Calculated properties

HSE06 predicts that lanthanum iodide (space group Cmcm) has a calculated smallest valence-to-conduction band separation at the same k-point of 2.89 eV, a calculated Eg (with SOC) of 2.38 eV and a calculated minimum vertical band gap in the presence of SOC of 2.70 eV. Experiment gives LaI3 (Cmcm) a band gap of 3.3 eV.